Calculations on TaPd2 (Cmcm) (+0.8% biaxial strain in the (001) plane) with DFT (LDA) yield a DOS within ~0.2 eV of EF of 0.805 states/eV per atom, a strain energy per atom of 2.734 meV per atom and a mean biaxial stress (tension positive) of 2.588 GPa.

With hybrid DFT (HSE06), we obtain for TiHfAu (P4/nmm) a ΔEf of -0.24 eV atom⁻¹.

Calculations on ScSnTe (P4/nmm) ((001) in-plane biaxial strain of +0.5%) with hybrid DFT (HSE06) (remark: without LO-TO splitting) yield a highest optical phonon frequency at Γ of 200 cm⁻¹.

With DFT (PBEsol), we obtain for KSmTe2 (R-3m) a volume per atom of 36.1 Å^3/atom.

With DFT (r2SCAN), we obtain for γ-CsPbI3 (Pnma) (+1% biaxial strain in the (001) plane) a volume per atom of 47.1 Å^3/atom. When unstrained CsPbI3 (Pnma) is measured, the volume is 47.46 Å³/atom (295 K, diffraction).

Calculations on MgZn2Se2Te (Imm2) with DFT (PBEsol) (remark: without LO-TO splitting) yield a highest optical phonon frequency at Γ of 279 cm⁻¹.

With MS0, we obtain for HgZn3SeTe3 (Amm2) a volume per atom of 28.3 Å^3/atom.

Calculations on NiAg2 (I4/mmm) with AM05 yield a ΔEf of 0.18 eV atom⁻¹.

Calculations on HgZn3S2Se2 (Amm2) with hybrid DFT (HSE06) yield a calculated Eg^dir of 1.579 eV.

With DFT (PBEsol), we obtain for Hf2NiAu (P4mm) a K0 of 153 GPa.

With DFT (r2SCAN), we obtain for NbSi3C4 (R3m) a volume per atom of 11.3 Å^3/atom.

With r²SCAN+D3(BJ)-ATM+SOC, we obtain for Sc6As3TeSe2 (C2/m) a DOS within ~0.4 eV of EF of 0.428 states/eV per atom.